Simulation summary

[harmonic transition-state theory on rev-vdW-DF2] BO* → B* + O* on Si-terminated TaSi₂(101̄2) (remark: this method missed its lab check on barriers; the surface itself rearranges): log10 k_b (s⁻¹ per site, unit coverages) at 300 °C = 1.1
[r2SCAN+rVV10 on rescaled PBEsol geometries] Cu (space group Fm3̄m), (243) slab, unreconstructed, vicinal to (111) (remark: not checked against measurements): E_surf = 2.06 J m⁻² [experiment: Cu (Fm-3m): mean surface energy = 1.78 J/m²]
[ωB97X-D3(BJ)] transition state of the gas-phase protolysis CoCp2 + CH3OH → Co(CH3O)Cp + CpH, doublet path: forming H–C bond length = 1.27 Å, H–C Mayer bond order (forming bond) = 0.60
[ωB97M-V/SMD//B3LYP-D4 with 12 explicit outer waters] the aqueous equilibrium [IrCl4(H2O)2]⁻ + Cl⁻ ⇌ [IrCl5(H2O)]²⁻ + H2O (remark: this method missed its lab check; the method's mean absolute error on like measurements is 1.8 log units): log stability constant (log₁₀ K) at 25 °C = -2.0, standard-state reaction Gibbs free energy (25 °C) = 11.3 kJ/mol
[r2SCAN] interstitial hydrogen in amorphous InGaZnO₄ quenched at 270 K/ps, mean over sites (remark: a learned potential made the glass; not checked against measurements; some of its traps are shallow in r2SCAN, and may ionise in a larger cell): E(OH beside 2 trapped e⁻) − E(hydride) at charge -1 = -0.40 eV
[HSE06] LaPdPb (space group P-62m), r2SCAN structure: specific Sharvin conductance, (0001) plane = 0.237 ×10¹⁵ S/m², specific Sharvin conductance, (101̄0) plane = 0.136 ×10¹⁵ S/m², specific Sharvin conductance, (112̄0) plane = 0.136 ×10¹⁵ S/m², specific Sharvin conductance, (101̄1) plane = 0.226 ×10¹⁵ S/m²
[RPBE//PBE0-D3(BJ)] gas-phase reaction Al(C2H5)2F → AlH(C2H5)F + C2H4 (remark: the same calculation in ωB97M-V missed its lab check): Δ_rH(298 K) = 101.8 kJ/mol
[r2SCAN+rVV10] one Al atom on a free-standing trigonal-prismatic (1H) MoS₂ monolayer missing one S atom from its upper face, where it lands from above (remark: this method missed its lab check): z − z_mid, with z_mid the mid-plane of the sheet = 2.03 Å
[PBE0-D3(BJ)//ωB97X-D3(BJ)] F⁻ + HfFCl₂⁺ ion-pair channel of gas-phase HfF₂Cl₂ under electron impact (remark: not checked against measurements): thermodynamic threshold energy at 0 K = 11.36 eV
[transition-state theory on r2SCAN+rVV10] amorphous Si3N4 with 4.3 NH2 and 4.3 NH per nm², MoO2Cl2 adsorbed on a full inhibitor layer of 2,2,6,6-tetramethyl-3,5-heptanedione (enol) (bound by Hthd + NH2* → C11H19O2* + NH3; 1.7 per nm²), 1.16 nm² cell, gas at 10 Pa (remark: not checked against measurements; one patch of a glass that a learned potential made; the slab has a lower form; with estimated vibrations): log10 θ_mol,eq (fractional, non-reactive) at 400 °C = -10.3
[HSE06] zinc-blende InP, point defect P(In), in its lowest form at each charge: isotropic elastic dipole in charge state +2 with the Fermi level at the VBM (positive for lattice expansion) = -5.5 eV
[rev-vdW-DF2] COOH adsorbed on Rh(111) precovered with 9.9 CO per nm², 1.01 nm² cell: closest O(ads)–Rh(surf) contact = 2.08 Å, closest C(ads)–Rh(surf) contact = 2.17 Å, d_max(O-C) within the adsorbate = 1.33 Å, O–H bond length in the adsorbate = 0.98 Å
[RPBE + Boltzmann transport] Li₂AgSn (space group F4̄3m) (remark: the same calculation in r2SCAN missed its lab check): electron-phonon resistivity ρ_e-ph at T = 295 K = 10.8 μΩ-cm, electron-phonon resistivity ρ_e-ph at T = 373 K = 13.9 μΩ-cm, electron-phonon resistivity ρ_e-ph at T = 673 K = 25.7 μΩ-cm
[r2SCAN] amorphous InGaZnO_x (In/Ga/Zn molar ratio 2/3/1), O atom (bonded to 2 In, 1 Ga and 1 Zn; 2.80 Å from the defect) at an O vacancy holding one H (charge -1; as H on metal; the missing O was bonded to 1 In and 2 Ga; nearest metals Ga at 1.8 Å, Ga at 1.8 Å, In at 2.1 Å, Ga at 3.6 Å and Ga at 3.6 Å) (remark: not checked against measurements; a learned potential made the glass; it may ionize in a larger cell; metals trap two of the electrons, and in HSE06 such forms are almost never as stable as charge +1; without the cell's charged background, about 0.2 eV higher per unit of positive charge; with the core hole its sign may differ): O 1s binding energy shift without final-state effects, relative to the O average in the defect-free film = -0.17 eV, O 1s BE shift (initial state only, same atom, defective minus pristine) = -0.12 eV
[r2SCAN-D4/SMD//B3LYP-D4 with no outer waters] complex formation equilibrium NH₂OH + [Cu(NH₂OH)(H₂O)₅]²⁺ ⇌ [Cu(NH₂OH)₂(H₂O)₄]²⁺ + H₂O in aqueous medium, ligand, in any protonation state: hydroxylamine (remark: the same calculation in ωB97M-V/SMD missed its lab check; the method's mean absolute error on like measurements is 8.8 log units): log stability constant (log₁₀ K) at 25 °C = 5.6
[r2SCAN] diamond cubic Si (space group Fd-3m), Be on Si's site (remark: may be far off, from a poor partition): Q_Bader(Be), q = -1 = 1.46 e, Q_Bader(Be), q = -2 = 1.47 e
[r2SCAN] hexagonal GaN, migration of the La(Ga)–v(Ga) pair, path: the lowest for long-range travel within one plane, charge -3 (remark: a rival form or path lies close; not checked against measurements): activation volume for migration (positive when the barrier increases with pressure) = 2.6 Å^3, slope of migration energy vs. tensile biaxial strain in the (001) plane = -98 meV/%, min. dE_m/dε over orientations (uniaxial stress ∥ [100], tensile ε > 0) = -78 meV/%, maximum strain derivative of the migration barrier over orientations, uniaxial stress along [100] (tensile strain positive) = -10 meV/%
[r2SCAN+rVV10 on rescaled rev-vdW-DF2 geometries] N_Ti in TiSi(210) (Si/Ti-terminated, site depth 0.8 Å), axes b < c < a, N relaxes off the site (remark: the same calculation in rev-vdW-DF2 missed its lab check on pure metals): substitution energy of N for Ti (N referenced to gas-phase NH₃ minus 3/2 H₂, Ti to solid Ti) = 3.51 eV, segregation energy relative to the equivalent site 5.1 Å below the surface (negative if this site is favored) = -0.68 eV
[harmonic transition-state theory on r2SCAN+rVV10//rev-vdW-DF2] splitting of cyclo[CH(SiH₂)CHCHCHCH] into cyclo[CH(SiH)CHCHCHCH] and atomic hydrogen on silicon-terminated tetragonal MoSi₂(112) (all species adsorbed) (remark: the same calculation in rev-vdW-DF2 missed its lab check on barriers; the surface itself rearranges; the saddle has no imaginary mode on a rigid slab): log10 of the forward rate constant in s⁻¹ at 200 °C = 7.3, log10 of the forward rate constant in s⁻¹ at 300 °C = 8.4, log10 of the forward rate constant in s⁻¹ at 400 °C = 9.2, log10 k_b (s⁻¹ per site, unit coverages) at 300 °C = 7.1
[r2SCAN + T-matrix and Boltzmann transport] AlSb (space group F-43m), Mg on Al's site, charge -1, no free-carrier scattering, 1e20 defects/cm³ (remark: this method missed its lab check on dopants that give free carriers; the defect's scattering is probably a little low): κ_lat(200 K) = 49.7 W m-1 K-1, κ_lat(400 K) = 27.6 W m-1 K-1, κ_lat(600 K) = 18.7 W m-1 K-1
[ωB97M-V/SMD//B3LYP-D4] NH₃-assisted hydrolysis of the Si–Si bond in the silicon cluster model Si(OH)₃-SiH₃ in aqueous solution, 3 further explicit waters, etchant at 1 mol/L, associative path (remark: this method missed its lab check): Gibbs free energy of the reactant complex relative to the separated reactants at 25 °C = 16.2 kJ/mol, relative Gibbs energy of TS1 (Si-O formation, 25 °C, separated reactants taken as zero) = 63.0 kJ/mol, ΔG for forming the first intermediate, an adduct, from the separate reactants at 25 °C = 47.5 kJ/mol, free energy of the second transition state (Si–Si bond breaking) with respect to the isolated reactants at 25 °C = 52.3 kJ/mol, G(INT2) − G(separated reactants) at 25 °C (bond broken, new group on the center) = 18.2 kJ/mol, Gibbs free energy of TS3 (H transfer) relative to the separated reactants at 25 °C = 24.1 kJ/mol
[RPBE//rev-vdW-DF2] AlCpCl2 adsorbed on Al/Ir-terminated IrAl(110) (remark: the same calculation in rev-vdW-DF2 missed its lab check): surface binding energy of the adsorbate, E_b (negative if bound) = -1.33 eV, formation energy w.r.t. Al(s) + CH₄(g) + HCl(g) + H₂(g) = 3.10 eV
[PBEsol (partly with r2SCAN force constants) + T-matrix and Boltzmann transport] zinc-blende AlP (space group F4̄3m), point defect Zn(Al), charge -1, no free-carrier scattering (remark: the same calculation in r2SCAN missed its lab check on dopants that give free carriers; the defect's scattering is probably a little low): lattice thermal conductivity (LTC) with 1 × 10^17 defects/cm^3 at T = 300 K = 82.5 W m-1 K-1, κ_lat(300 K) at a defect concentration of 1×10¹⁸ cm⁻³ = 81.3 W m-1 K-1, lattice heat conductivity for 1 × 10¹⁹ defects per cubic centimeter at 300 K = 72.9 W m-1 K-1, k_ph (300 K, defect conc. 1e20 cm⁻³) = 48.2 W m-1 K-1, κ_L at 300 K with 1 × 10²¹ defects/cm³ = 21.3 W m-1 K-1
[r2SCAN] BaGe₃ (space group P6₃/mmc): lattice constant a = 6.872 Å, length of lattice vector c = 5.084 Å [experiment: a = 6.829, c = 5.03 Å (293 K, powder XRD)]
[RPBE] Mn substituting for Ru at the RuAl(110)/N-terminated TiN(111) coincidence interface, one solute atom per 1.64 nm², matched at 13:21 surface cells, rotated by 11.3°, TiN strained by 1.7% and -1.2% (remark: the same calculation in r2SCAN missed its lab check; an idealized interface, with no sites tried inside the TiN): Δ(2γ_int) per solute atom in the Rice-Wang model, solute on the TiN fracture surface (negative = embrittling) = 0.18 eV
[r2SCAN-D4//ωB97X-D3(BJ)] dissociative attachment process e + Mn₂(CO)₁₀ → Mn(CO)₅ + Mn(CO)₅⁻ in the gas phase (remark: not checked against measurements): thermodynamic threshold energy at 0 K = -1.11 eV
[RPBE//rev-vdW-DF2] NiCp2 adsorbed on Ni/Si-terminated NiSi(111) precovered with 2.6 H per nm², 1.54 nm² cell (remark: the same calculation in rev-vdW-DF2 missed its lab check on clean surfaces): surface binding energy of the adsorbate, E_b (negative if bound) = -0.24 eV, change in E_ads with respect to the pristine surface (positive = less strongly bound) = 0.43 eV
[r2SCAN ΔSCF on r2SCAN+rVV10 geometries] Ir(111)-(2×2)-O (θ = 1/4, fcc sites), C atom (in CH3AlCl; bonded to 3 H and Al, and to Ir of the surface) of reacted AlMe2Cl (split into CH3AlCl (on Ir and O) and CH3 (on O)), coverage 0.98 per nm² (remark: not checked against measurements; other products may be lower): C 1s core-level shift with respect to C bound to 3 H and Al in gaseous dimethylaluminum chloride, after addition of the adsorbate-free surface work function = -0.67 eV, initial-state part of the C 1s shift (relative to C bonded to 3 H and Al in gaseous AlMe2Cl, after adding the adsorbate-free surface's work function) = 2.17 eV, final-state (screening) part of the C 1s shift (relative to C bonded to 3 H and Al in gaseous AlMe2Cl, after adding the adsorbate-free surface's work function) = -2.84 eV
[r2SCAN+rVV10//rev-vdW-DF2] the reaction RuH(PF3)2* → Ru(PF3)2* + H* on Ru/Si-terminated CsCl-type RuSi(110) (remark: the same calculation in rev-vdW-DF2 missed its lab check): forward activation barrier from the adsorbed reactant = 0.66 eV
[RPBE//rev-vdW-DF2] reaction Mo(PhEt)* + O* → Mo* + cyclo[C(CH2CH3)CHCH(O)CHCHCH]* on Mo(111), PhEt: ethylbenzene (remark: the saddle is only one stage's, and another may be higher; DFT didn't follow the whole path; an earlier saddle may be higher): E_a relative to separately adsorbed reactants = 2.78 eV
[B2GP-PLYP-D3(BJ)//ωB97X-D3(BJ)] gas-phase NH₂⁺ formation via e⁻ + SiH(NH₂)₂ → SiH(NH₂) + NH₂⁺ + 2e⁻ (remark: not checked against measurements): thermodynamic threshold energy at 0 K = 13.88 eV
[optB88-vdW//rev-vdW-DF2] CH2CC adsorbed on Al/Sc-terminated Al3Sc(111) (remark: the same calculation in rev-vdW-DF2 missed its lab check): formation energy w.r.t. CH₄(g) + H₂(g) = 4.03 eV